Simulation summary

zinc-blende GaBi by DFT (r2SCAN) => lattice constant a 6.354 Å, density 7.218 g/cm³, mean distance to the nearest neighbour 2.751 Å, mean distance from Bi to its 4 nearest neighbours 2.751 Å
Mg3ZnO4 (space group Pmmm), at p = 16 GPa by DFT (r2SCAN) => lattice constant a 2.909 Å, lattice constant b 4.107 Å, lattice constant c 5.811 Å, density 4.839 g/cm³, mean distance to the nearest neighbour 2.044 Å, shortest distance from Mg to its first shell of neighbours 2.027 Å
BeZnO2 (space group I-42d) by DFT (r2SCAN) => lattice constant a 4.264 Å, lattice constant c 7.932 Å, density 4.901 g/cm³, mean distance to the nearest neighbour 1.739 Å
Ti2Sn (space group P63/mmc), (0001) in-plane biaxial strain of -3% by DFT (r2SCAN) => lattice constant a 4.588 Å, lattice constant c 5.686 Å, density 6.872 g/cm³, mean distance to the nearest neighbour 2.713 Å, shortest distance from Ti to its first shell of neighbours 2.649 Å, longest distance from Ti to its first shell of neighbours 3.006 Å [experiment: unstrained Ti2Sn (hP6, P63/mmc): a = 4.65 Å]
Sc3Sb2S (space group P-3m1) by DFT (r2SCAN) => lattice constant a 3.982 Å, lattice constant c 9.909 Å, density 5.010 g/cm³, mean distance to the nearest neighbour 2.801 Å
Tl2SiSe3 (space group P-1) by hybrid DFT (HSE06) => lattice constant a 7.115 Å, lattice constant b 7.097 Å, lattice constant c 8.842 Å, density 5.934 g/cm³, mean distance to the nearest neighbour 2.548 Å, shortest distance from Si to its first shell of neighbours 2.233 Å [experiment: a = 6.875, b = 6.866, c = 8.731 Å (X-ray diffraction, on the paper's own axes), density 6.49 g/cm³ (triclinic, X-ray density)]
CsAuMgTe2 (space group Cmme), (010) in-plane biaxial strain of +3% by hybrid DFT (HSE06) => lattice constant a 7.205 Å, lattice constant b 15.10 Å, lattice constant c 7.047 Å, density 5.278 g/cm³, mean distance to the nearest neighbour 2.939 Å, shortest distance from Te to its first shell of neighbours 2.599 Å
NiCu2 (space group I4/mmm), uniaxial [110] strain of -2.4% by DFT (r2SCAN) => lattice constant a 2.480 Å, lattice constant c 10.73 Å, density 9.350 g/cm³, mean distance to the nearest neighbour 2.468 Å, shortest distance from Cu to its first shell of neighbours 2.468 Å, longest distance from Cu to its first shell of neighbours 2.559 Å
3R-NbSe2 (space group R3m) by r2SCAN+D3(BJ) => lattice constant a 3.458 Å, lattice constant c 19.15 Å, density 6.301 g/cm³, mean distance to the nearest neighbour 2.597 Å [experiment: a = 3.45 Å (3R); NbSe2 (hexagonal, P63/mmc): density 6.3 g/cm³ (298 K)]
Ni2Cu2Al (space group I4/mmm), +2% biaxial strain in the (001) plane by DFT (r2SCAN) => lattice constant a 2.852 Å, lattice constant c 14.01 Å, density 7.912 g/cm³, mean distance to the nearest neighbour 2.442 Å, shortest distance from Al to its first shell of neighbours 2.446 Å, longest distance from Al to its first shell of neighbours 2.446 Å
Ba2CuO3 (space group Immm), uniaxial [001] strain of -1% by DFT (r2SCAN) => lattice constant a 3.815 Å, lattice constant b 4.128 Å, lattice constant c 12.92 Å, density 6.303 g/cm³, mean distance to the nearest neighbour 2.188 Å, shortest distance from Cu to its first shell of neighbours 1.904 Å
Y2O (space group Fddd) by DFT (r2SCAN) => lattice constant a 6.715 Å, lattice constant b 6.720 Å, lattice constant c 10.72 Å, density 5.323 g/cm³, mean distance to the nearest neighbour 2.383 Å, mean distance from Y to its 3 nearest neighbours 2.418 Å